First-principles data

CuAl3Te5 (C2221) by r²SCAN+rVV10 => density 4.92 g/cm³, energy above competing phases 7 meV/atom, cohesive energy 3.56 eV/atom
BiCmBr6 (No. 38) by r²SCAN+rVV10 => volume 29.4 Å³ per atom
In2Au7Y3 (No. 139) by r2SCAN => computed band gap 0.00 eV
UNi2Si2 (I4/mmm) by PBE => volume 14.9 Å³ per atom [experiment: volume 15.01 Å³/atom (diffraction)]